First-principles data

cinnabar-type cadmium(II) telluride (P3₁21) was studied in HISS, where its mean atomic volume equals 31 Å³ per atom. Experimentally, CdTe (F-43m) has a volume of 34.01 Å³/atom (diffraction).
Within Stillinger-Weber (force field), triclinic Hg₅CdS₂Se₄ (P1) ((001) in-plane biaxial strain of +0.5%) is found to have a mean atomic volume of 27 Å³ per atom.
magnesium monoxide (uniaxial strain ε = +1.6% along [110]) was studied in rigid-ion Morse (force field), where its mean atomic volume equals 10 Å³ per atom. In the lab, unstrained MgO (Fm-3m) shows a volume of 9.34 Å³/atom (diffraction).
Within PET-OMat-S (machine-learned potential), Zn5SeTe4 (R3m) is found to have a mean atomic volume of 28 Å³ per atom.
Within r2SCAN meta-GGA, layered lithium niobite ((101̄0) in-plane biaxial strain of +2%) is found to have a mean atomic volume of 10 Å³ per atom. Measurements on unstrained LiNbO2 (P63/mmc) find a volume of 9.66 Å³/atom (diffraction).
ScInCdSe3 (Cmcm) was studied in MACE-MPA-0 (machine-learned potential), where its mean atomic volume equals 27 Å³ per atom.
orthorhombic Zr₄Pt₃HfN₂ (Fmmm) was studied in HSE06 hybrid DFT, where its mean atomic volume equals 17 Å³ per atom.
Within r2SCAN+D3(BJ)-ATM, BaMgNa2V2O8 (P-3) is found to have a mean atomic volume of 13 Å³ per atom.
Within HSE06 hybrid DFT, tetragonal GaRh₂CaSi (I4mm) (5 GPa) is found to have a mean atomic volume of 17 Å³ per atom.
orthorhombic BiNO₂F₆ (Cmmm) was studied in HSE06+D3, where its mean atomic volume equals 15 Å³ per atom.
trigonal BiNb₂Cs₃O₉ (P3̄m1) was studied in optB88-vdW, where its mean atomic volume equals 16 Å³ per atom.
rhombohedral HgCd₃Sb₄As₄ (R3m) was studied in HSE06 hybrid DFT, where its mean atomic volume equals 26 Å³ per atom.